First-principles data

According to r2SCAN, berthierite (FeSb$_2$S$_4$) ((001)-plane biaxial strain: +1.2%) has an energy relative to the unstrained structure of 1.999 meV atom⁻¹ and a mean in-plane stress (negative in compression) of 1.311 GPa. At the MACE-MPA-0 (machine-learned potential) level, Ba$_2$SbNbO$_6$ (space group Amm2) shows a heat of formation of -2.55 eV per atom. According to revTPSS, B$_2$NSb (space group P3m1) has a theoretical E$_g$ of 0.00 eV. According to HSE06@PBE, a 2D sheet of molybdenum(IV) sulfide (biaxial strain ε$_∥$ = -1.2%) has a theoretical E$_g$ of 2.35 eV. At the PET-OMat-S (machine-learned potential) level, MnFeCo$_3$Pd$_3$ (space group P4mm) shows a K$_0$ of 142 GPa. At the PBEsol level, HfWTi$_2$O$_8$ (space group Pm) ((001)-plane biaxial strain: +0.5%) shows a cell volume per atom of 11.1 Å3/atom. At the revPBE+D3 level, CdZnO2 (space group P-4m2) (+0.75% uniaxial strain along [100]) shows an energy relative to the unstrained structure of 0.211 meV atom⁻¹ and a σ (uniaxial, tension positive) of 0.591 GPa. At the r2SCAN level, YLuO3 (space group P3m1) (-3% biaxial strain in the (0001) plane, other dimensions held) shows a reciprocal of the direction-averaged inverse hole effective mass of 0.957 m0 and a mean in-plane stress (negative in compression) of -14.77 GPa. According to PBE+D3(BJ), MgO (space group Fm-3m) (+0.75% uniaxial strain along [110]) has a theoretical smallest direct gap of 4.717 eV. Measurements on unstrained MgO (rock-salt, Fm-3m) find a band gap of 7.8 eV (approximate). According to LDA (VWN), D03 Fe3Ga (space group Fm-3m) (spins alternating (110) planes) has a magnetic moment per atom of 0.00 μB/atom. According to r2SCAN, CdZrCSe (space group P3m1) (ε_[0001] = +2%, uniaxial) has a theoretical smallest direct gap of 1.375 eV. According to r²SCAN+D3(BJ), PHF$_2$ (space group P2$_1$2$_1$2$_1$) (pressurized to 3 GPa) has a maximum first-shell bond length around hydrogen of 1.398 Å and a relative change in volume ΔV/V$_0$ of -13.39 %. At the LDA level, Zr2Rh4AlBi (space group R-3m) (remark: doubtful: it includes the strain energy of another functional's geometry) shows a heat of formation of -0.74 eV per atom. At the r2SCAN level, ordered Zn$_{0.5}$Cd$_{0.5}$WO$_4$ (space group P2) (ε_[100] = -0.8%, uniaxial) shows a maximum first-shell bond length around tungsten of 2.102 Å and a mean transverse strain ε$_{trans}$ of 0.280 %. At the PBE+D3(BJ) level, cinnabar (mercuric sulfide) (biaxially strained by -2.25% in the (10-10) plane, cell otherwise fixed) (remark: without LO-TO splitting) shows a highest phonon wavenumber at q = 0 (without LO–TO splitting) of 320 cm^-1. When unstrained HgS (cinnabar, P3121) is measured, the highest zone-centre phonon is 347.6 cm⁻¹ (powder, Raman spectroscopy). According to PBE0, ordered Ca$_{0.5}$Sr$_{0.5}$TiO$_3$ (space group Amm2) ((001)-plane biaxial strain: -3%) has a theoretical E$_g$ of 4.41 eV.